Computed values

formula  space group  system  method  remark  result  expt.
2H-CuFeO2  P6_3/mmc  -  r2SCAN+U  -  D_calc 5.50 g/cc; energy above the convex hull of competing phases 10 meV per atom  CuFeO2 (delafossite, R-3m): density = 5.503 g/cm³ (calculated from lattice constants, X-ray cell)
AsB2NaO6  P1  -  r²SCAN  -  formation energy from the elements -2.08 eV atom⁻¹  -
SnTh3  Pm-3m  -  r²SCAN  -  bulk elastic modulus 70 GPa  -
Ac2RbTe4Tl  R-3m  -  r2SCAN+rVV10  -  formation energy from the elements -1.55 eV atom⁻¹  -
Cl4MoTl  C2/m  -  HSE  -  formation energy from the elements -1.12 eV atom⁻¹  -
TiTaAl  P63/mmc  -  r²SCAN  -  V/N 16.6 Å³/atom  -
CrI2O10Th  P2_12_12_1  -  r2SCAN+rVV10  -  theoretical lowest direct bandgap 2.90 eV  -
C2LiMoSc2  P6_3/mmc  -  a learned potential, on a structure that the potential relaxed and DFT didn't  -  V_MLIP (MLIP-relaxed geometry, not DFT-relaxed) 15.26 Å³/atom; formation energy from a machine-learning potential on its own relaxed structure without DFT relaxation -0.338 eV atom⁻¹; MLIP energy above competing phases (MLIP-relaxed structure, no DFT relaxation) 119 meV per atom  -
defect chalcopyrite Ga2S4Zn  -  -  r²SCAN  -  magnetization M 0.00 μB per atom  -
Cs2F6Mo  P-3m1  -  GGA-PBE  -  magnetization M 0.22 μB per atom  -
double perovskite AlH6LiNa2  -  compare: elements  GGA-PBEsol  -  GGA-PBEsol atomic volume 9.66 Å³/atom; formation energy calculated with the PBEsol functional -0.246 eV atom⁻¹  -
Hg2Li2S3  I2_13  -  HSE06+D3  -  theoretical electronic band gap 2.19 eV  -
BaSrIrH5  P-4m2  -  r²SCAN  -  formation energy from the elements -0.67 eV atom⁻¹  -
GeK2Pt3  Cmcm  -  r²SCAN  -  magnetization M 0.00 μB per atom  -
ScCrHfO5  Cc  -  GGA-PBE  -  D_calc 6.45 g/cc; cohesive energy Ec 6.73 eV atom⁻¹  -
Bi2F8Hg  C2/m  -  GGA-PBEsol  -  D_calc 8.44 g/cc  -
Br2S  Pnn2  -  r2SCAN+D4  -  formation energy from the elements 0.08 eV atom⁻¹  -
Li3FeF6  C2  -  r2SCAN+U  -  D_calc 2.98 g/cc  -
F7KTiZr  Cmcm  -  r²SCAN  -  D_calc 3.53 g/cc; energy above the convex hull of competing phases 28 meV per atom; cohesive energy Ec 5.38 eV atom⁻¹  -
CoCs3FeO5  P3m1  -  r2SCAN+rVV10  -  max. atomic moment 3.21 μB; spontaneous magnetization 0.00 T; energy gain of the FM state over the most stable alternative spin configuration -566.9 meV per magnetic atom  -
B4Re4Y  P4_2/n  -  r²SCAN  -  V/N 12.8 Å³/atom  -
Fe2RbTe3  Cmcm  -  PET-OMat, harmonic, on a structure that the potential relaxed and DFT didn't  -  wavenumber of the lowest-lying q = 0 optical phonon computed with an ML potential (negative for an unstable mode) 25 cm^-1; maximum phonon frequency at Γ from a machine-learned interatomic potential (no NAC) 262 cm^-1; lowest vibrational wavenumber among modes that double the unit cell (machine-learned force field, negative when imaginary) 14 cm^-1; largest imaginary phonon frequency from a machine-learning potential (given as negative, 0 if none) 0 cm^-1; phonon ω_max (MLIP) 263 cm^-1; average phonon frequency from a machine-learning interatomic potential 111 cm^-1  -
F3W  Pm-3m  transition: Néel  r2SCAN+U+rVV10 fit to orders, mean field  -  molecular-field Néel point (fit to ordered spin states) 445 K  -
Ga3Pt3Sn4  Im-3m  -  r²SCAN  -  V/N 20.1 Å³/atom  -
Be4CMgN2  R-3m  -  diffusion Monte Carlo on cohesion (with LDA's fixed nodes)  -  DMC cohesive energy 4.86 eV atom⁻¹  -
Ba2ClNi2  P-6m2  -  r²SCAN  the magnetic order is undecided  max. atomic moment 0.39 μB; spontaneous magnetization 0.05 T; magnitude of the spin polarization at the Fermi level 19 %; energy gain of the FM state over the most stable alternative spin configuration 0.0 meV per magnetic atom  -
CuF4Mn  P2/c  -  r2SCAN+U  -  max. atomic moment 4.19 μB; spontaneous magnetization 0.64 T  -
Cr2SiO5  I41/amd  -  r²SCAN  -  D_calc 4.08 g/cc; energy above the convex hull of competing phases 7 meV per atom; cohesive energy Ec 5.88 eV atom⁻¹  -
MoPt2Si3  Pmc21  -  r²SCAN  -  V/N 14.7 Å³/atom  volume = 14.57 Å³/atom (293 K, diffraction)
Ag7O4  R-3m  -  r²SCAN  -  formation energy from the elements -0.06 eV atom⁻¹  -
Al3Be2Cu3Ta4  Amm2  -  GGA-PBE  -  D_calc 10.11 g/cc; energy above the convex hull of competing phases 23 meV per atom; cohesive energy Ec 5.31 eV atom⁻¹; D(EF) 0.48 per eV per atom  -
LiCa2Si  P63/mmc  -  r²SCAN  -  D_calc 1.99 g/cc; energy above the convex hull of competing phases 109 meV per atom; cohesive energy Ec 2.90 eV atom⁻¹; D(EF) 0.36 per eV per atom  -